Computed values

NbW₂MoSe₈ (Pmm2, orthorhombic) / r²SCAN+D3(BJ) / V/N 20.8 Å^3/atom
Rb6BiAs (P4/mmm), at 3 GPa / PBE+D3(BJ) / electron band mass 0.13 m0
BiLuO₃ (P3m1, trigonal) / DFT-HSE06 / theoretical band gap 3.00 eV
Sb₂Se₃ (C2/m, monoclinic) / PET-OMat-S+D3(BJ) (machine-learned potential) / V/N 26.7 Å^3/atom [experiment: Sb2Se3 (Pnma): volume 27.09 Å³/atom (diffraction)]
VCoSi (Pnma, orthorhombic) / DFT-PBE / theoretical band gap 0.00 eV
Sr₂SnTiO₆ (P4/mmm, tetragonal) / DFT-PBE / theoretical band gap 1.87 eV
InGaAl₂P₄ (P1, triclinic) / DFT-PBEsol / V/N 21.5 Å^3/atom
Li₂ZrWO₆ (R3, rhombohedral), under biaxial strain of -4.5% in the (0001) plane, other dimensions fixed / SevenNet-0+D3(BJ) (machine-learned potential) / energy difference ΔE with respect to the unstrained lattice 39.52 meV per atom / mean biaxial stress (tension positive) -13.76 GPa
thortveitite-type In₂Si₂O₇, biaxially strained by +1.5% in the (100) plane / DFT (LDA) / theoretical band gap 2.93 eV
AuCu₂Sn (P6̄m2, hexagonal) / PW91 / theoretical band gap 0.00 eV
lacunar spinel Mo₄AlS₈ (F4̄3m, cubic), biaxially strained by +1.5% in the (001) plane / DFT-PBE (remark: doubtful: the average over energy may be far from the value at the Fermi level itself, and can even change the other way) / DOS within ~0.4 eV of E_F 0.372 states/eV per atom
KLaTi₂O₆ (I4̄2m, tetragonal) / BLYP / V/N 12.6 Å^3/atom